DFT results

[r2SCAN] monoclinic LiPuAs2 in No. 11: V/N = 20.4 A^3/atom
[r2SCAN] cubic NiSi2 in No. 225: V/N = 13.0 A^3/atom; vs measured: volume = 13.17 Å³/atom (diffraction)
[r2SCAN] orthorhombic PbAl2O4 in No. 40: V/N = 14.2 A^3/atom; vs measured: volume = 14.14 Å³/atom (diffraction)
[r2SCAN] rhombohedral Ca2Pt3O8 in No. 166: V/N = 13.2 A^3/atom; vs measured: volume = 13.13 Å³/atom (diffraction)
[r2SCAN] SrS3 in P-421m: V/N = 22.6 A^3/atom
[r2SCAN] BaTiOF4 in Pbcm: V/N = 14.0 A^3/atom; vs measured: volume = 14.02 Å³/atom (diffraction)
[r2SCAN+rVV10] CrSi2-type TaGe2: V/N = 15.9 A^3/atom; vs measured: volume = 15.79 Å³/atom (diffraction)
[r2SCAN] BeZnGe2As4 in I-4: V/N = 21.1 A^3/atom
[r2SCAN] hcp Zn in No. 194, non-spin-polarized: V/N = 14.3 A^3/atom; vs measured: Zn (P63/mmc): volume = 15.21 Å³/atom (diffraction)
[r2SCAN] tetragonal Zn2SnS4 in No. 121: V/N = 22.5 A^3/atom
[r2SCAN] rhombohedral ZnAlSbTe in No. 160: V/N = 29.1 A^3/atom
[r2SCAN] Fe8Co2Ga in C2/m: V/N = 11.8 A^3/atom
[r2SCAN] rhombohedral Ti5Al2C3 in No. 166: V/N = 13.2 A^3/atom
[r2SCAN] rhombohedral Zr3N in No. 167: V/N = 18.2 A^3/atom
[r2SCAN] orthorhombic LaMnSi2 in No. 63: V/N = 19.6 A^3/atom; vs measured: volume = 18.86 Å³/atom (293 K, diffraction)
[r2SCAN] monoclinic Zn3SeS2 in No. 9: V/N = 20.6 A^3/atom
[r2SCAN] La2O2Te in I4/mmm: V/N = 22.5 A^3/atom; vs measured: volume = 22.26 Å³/atom (diffraction)
[r2SCAN] Co7NiSi16 in Fm-3m: V/N = 12.5 A^3/atom
[r2SCAN] tetragonal SrMgGe in No. 129: V/N = 26.2 A^3/atom
[r2SCAN] Li3Au3Sn2 in P-4m2: V/N = 17.7 A^3/atom
[r2SCAN] Sc4C2S in R-3m: V/N = 16.5 A^3/atom
[r2SCAN] monoclinic USc5C5 in No. 12: V/N = 14.7 A^3/atom
[r2SCAN] Hf2Zr2Ti in Cmcm: V/N = 21.9 A^3/atom
[r2SCAN] NiAs-type TiSb in No. 194: V/N = 22.1 A^3/atom; vs measured: volume = 22.91 Å³/atom (diffraction)